[PET-OMAD-S (machine-learned potential)] antifluorite Li2Se in Fm-3m, +0.8% uniaxial strain along [001]: strain energy E_s = 0.196 meV per atom, axial stress under uniaxial loading (tensile positive) = 0.447 GPa
[DFT-PBEsol] cubic BP, -3% (001) biaxial strain: cell volume per atom = 11.0 A^3/atom [expt.: unstrained BP (F-43m): volume 11.68 Å³/atom (diffraction)]